First-principles data

Formula	Space group	Case	observed	Theory	Remark	Result
chalcopyrite As2CdSn	-	gallium replacing tin (Ga_Sn), site fraction 1/8	-	LDA	-	calculated electronic gap between occupied and empty levels 0.000 eV
Al2AsInP2	P3m1, trigonal	neutral vacant phosphorus site (Va_P) (next to 3 Al and 1 In), 24 atoms/cell	-	r²SCAN	doubtful: the moment doesn't fit the electron count, so bands are partly filled on this k-mesh	calculated electronic gap between occupied and empty levels 0.000 eV
GeSi4	R-3m, rhombohedral	gallium replacing silicon (Ga_Si) (site 1 of 4), dopant: Ga, 12.5%	-	SCAN	-	calculated electronic gap between occupied and empty levels 0.000 eV
MoSe2	-	neutral molybdenum-on-selenium antisite (Mo_Se) in a sheet, in-plane strain εxx = εyy = -1%, 36 atoms per cell	-	HSE06@PBE	-	calculated electronic gap between occupied and empty levels 1.295 eV; total spin magnetic moment of the cell 2 μ_B; maximum atom-resolved spin moment 1.489 μ_B
Si7Sn9	Cm, monoclinic	gallium replacing tin (Ga_Sn) (site 4 of 7), dopant: Ga, 11.1%	-	LDA	-	calculated electronic gap between occupied and empty levels 0.000 eV
Al4As3Sb	P-42m, tetragonal	neutral vacant arsenic site (Va_As) (site 1 of 2), +1.5% biaxial strain in the (001) plane, 64-atom supercell	-	HSE	doubtful: the step to a band edge, which was taken from another method's bands, may not hold here	calculated electronic gap between occupied and empty levels 0.051 eV
CSi6Sn	P-42m, tetragonal	neutral vacant carbon site (Va_C), 32 atoms/cell	-	PBE+rVV10L	-	calculated electronic gap between occupied and empty levels 0.000 eV
orthorhombic InS	-	cadmium replacing indium (Cd_In), dopant: Cd, 12.5%	-	GGA-PBEsol	-	calculated electronic gap between occupied and empty levels 0.000 eV
corundum-type In2O3	-	tin replacing indium (Sn_In), site fraction 1/12	-	GGA-PBEsol	-	calculated electronic gap between occupied and empty levels 0.000 eV
t-Te	-	neutral single vacancy (Va_Te), 27 atoms/cell	-	GGA-PBE	-	calculated electronic gap between occupied and empty levels 0.000 eV
cobalt blue (Al2CoO4)	-	-	ordered moment 1.9 μB (spinel, for Co, 3 K, neutron powder diffraction)	HSE	-	calculated electronic gap between occupied and empty levels 5.118 eV; maximum atom-resolved spin moment 2.680 μ_B
ZrSiSe	P4/nmm	P substituting for Se, 1 in 8	-	PW91	-	calculated electronic gap between occupied and empty levels 0.000 eV
BaMn2O6Sr	P63/mmc, hexagonal	neutral vacant barium site (Va_Ba), 40 atoms/cell	-	AM05	not the ground state	calculated electronic gap between occupied and empty levels 0.000 eV
BiSb3Se2Te4	P1	neutral Bi-on-Se antisite (next to 1 Bi and 5 Sb), 30-atom cell	-	mBJ	-	calculated electronic gap between occupied and empty levels 0.000 eV
AlInN2	P3m1, trigonal	carbon replacing nitrogen (C_N) (site 5 of 6), dopant: C, 16.7%	-	PBE+D3(BJ)	-	calculated electronic gap between occupied and empty levels 0.000 eV
GaSe2Tl	P-6m2, hexagonal	neutral interstitial hydrogen atom (H_i), 32 atoms/cell	-	PBE+D3(BJ)	-	calculated electronic gap between occupied and empty levels 0.000 eV
2H-S2W	-	neutral vacant tungsten site (Va_W), 24 atoms/cell	-	rVV10	-	calculated electronic gap between occupied and empty levels 0.000 eV
Al3AsBiSb	P3m1, trigonal	lead replacing aluminum (Pb_Al) (next to 1 As and 3 Sb), site fraction 1/12	-	HSE	-	calculated electronic gap between occupied and empty levels 0.000 eV
GaIn3PSb3	Amm2, orthorhombic	neutral indium-on-gallium antisite (In_Ga), 32 atoms/cell	-	r²SCAN	-	calculated electronic gap between occupied and empty levels 0.000 eV
CLi	Immm, orthorhombic	gallium replacing carbon (Ga_C), site fraction 1/16	-	HSE06@PBE	-	calculated electronic gap between occupied and empty levels 1.726 eV; total spin magnetic moment of the cell 1 μ_B; maximum atom-resolved spin moment 0.189 μ_B
InN	F-43m, cubic	tin replacing indium (Sn_In), site fraction 1/16	-	GGA-PBE	-	calculated electronic gap between occupied and empty levels 0.000 eV
Cd2Hg2S3Se	R3m, rhombohedral	aluminum replacing mercury (Al_Hg) (next to 3 S and 1 Se), site fraction 1/8	-	GGA-PBE	-	calculated electronic gap between occupied and empty levels 0.000 eV
TaNb3C2	P3m1	-	-	LDA	-	calculated electronic gap between occupied and empty levels 0.000 eV
AsIn2Sb	P-4m2, tetragonal	-	-	r²SCAN	-	calculated electronic gap between occupied and empty levels 0.000 eV
K2PdCl4	P4/mmm	-	-	HSE06@PBE	-	calculated electronic gap between occupied and empty levels 3.117 eV
BiSbSe2Te	-	neutral bismuth-on-tellurium antisite (Bi_Te) (next to 4 Bi and 2 Sb) in a sheet, 20 atoms/cell	-	PBE0@PBE	-	calculated electronic gap between occupied and empty levels 1.101 eV; total spin magnetic moment of the cell 1 μ_B; maximum atom-resolved spin moment 0.148 μ_B
GaN3ScY	P3m1, trigonal	lead replacing scandium (Pb_Sc), site fraction 1/4	-	rev-vdW-DF2	-	calculated electronic gap between occupied and empty levels 0.000 eV
As2In4PSb	R3m, rhombohedral	neutral vacant arsenic site (Va_As) (site 2 of 2), 32 atoms/cell	-	rSCAN	-	calculated electronic gap between occupied and empty levels 0.000 eV
AlIn5N6	P3m1, trigonal	silicon replacing nitrogen (Si_N) (site 1 of 6), site fraction 1/18	-	PBE0	doubtful: the step to a band edge, which was taken from another method's bands, may not hold here	calculated electronic gap between occupied and empty levels 0.000 eV
CdO2Zn	P3m1, trigonal	iron replacing zinc (Fe_Zn), (0001) biaxial strain ε∥ = -0.75% (ordered-cell indexing), 1 of 9 sublattice sites	-	GGA-PBEsol	doubtful: the moment doesn't fit the electron count, so bands are partly filled on this k-mesh	calculated electronic gap between occupied and empty levels 0.000 eV
AlGaIn2N4	I-4, tetragonal	mercury replacing gallium (Hg_Ga), site fraction 1/4	-	r²SCAN	-	calculated electronic gap between occupied and empty levels 0.000 eV
Al4As3GaSb2	Cm, monoclinic	neutral antimony-on-aluminum antisite (Sb_Al) (site 1 of 4), 30 atoms/cell	-	PBE+D4	-	calculated electronic gap between occupied and empty levels 0.000 eV